Simulation summary

| Formula | Symmetry | System | expt. | Method | Remark | Magnetic moment per atom [μB per atom] |
|---|---|---|---|---|---|---|
| NaMnP | P4/nmm | - | - | r²SCAN | - | 0.8 |
| Co3FeSi4 | R3, No. 146 | - | - | DFT-LDA | - | 0.0 |
| MnNiAl | P63/mmc, No. 194 | +2% uniaxial strain along [1-100] | - | GGA-PBE | - | 1.1 |
| FeInGaO4 | R3m | - | - | GGA-PBE | not the ground state | 0.6 |
| CeTe3 (cerium tritelluride) | - | nanosheet, +2% biaxial strain in its plane | - | WC | - | 0.2 |
| V2TaNbO8 | Immm | +0.8% uniaxial strain along [001] | - | GGA-PBE | - | 0.3 |
| W4MnFeB4 | P4/m | - | - | GGA-PBE | - | 0.4 |
| MnO2 (manganese dioxide) | P42nm, No. 102 | at 12 GPa | - | HSE | - | 0.0 |
| NbMoCo6 | P-6m2 | - | - | GGA-PBE | - | 0.3 |
| α-Sr2VO4 | I4/mmm, No. 139 | -1.5% biaxial strain in the (110) plane | - | SCAN | - | 0.1 |
| Heusler NiRh2Sn | - | - | saturation moment per atom = 0.15 μB (L2_1 Heusler, 4.2 K, in 66 kOe field) | revPBE | - | 0.3 |
| HfZrVSe6 | - | nanosheet, +1% biaxial strain in its plane | - | PW91 | - | 0.2 |
| rhombohedral chromium tribromide | - | - | saturation moment per atom = 0.7725 μB (SQUID magnetometry) | rev-vdW-DF2 | - | 0.8 |
| NiPd5Br2 | - | nanosheet | - | r²SCAN | - | 0.4 |
| L10 CoPt | P4/mmm, No. 123 | - | net moment = 1.2 μB/atom | GGA-PBE | - | 1.1 |
| Mn6PtNi5 | P2/m, No. 10 | -3.6% biaxial strain in the (010) plane | - | GGA-PBE | - | 2.2 |
| Li2TaOsO6 | R3, No. 146 | - | - | PW91 | - | 0.3 |
| MnPtCoPd | P4mm, No. 99 | - | - | vdW-DF-C09 | not the ground state | 1.6 |
| Sr2TiRuO6 | P4/mmm, No. 123 | on the lattice of Sr2HfRuO6 | - | DFT-LDA | - | 0.0 |
| CoPd | P63/mmc, No. 194 | - | CoPd (phase not stated): saturation moment per atom = 1.16 μB | GGA-PBEsol | - | 1.1 |
| BaCuCrF7 | C2, No. 5 | - | - | PBE+U | - | 0.2 |
| Co2Ni2Cu4Al7 | P3m1, No. 156 | -3.6% biaxial strain in the (0001) plane | - | GGA-PBE | - | 0.2 |
| Eu2CdZn | P4/mmm, No. 123 | at 2 GPa | - | GGA-PBEsol | - | 3.5 |
| Na2CoNiO4 | P-3m1, No. 164 | - | - | DFT-LDA | - | 0.1 |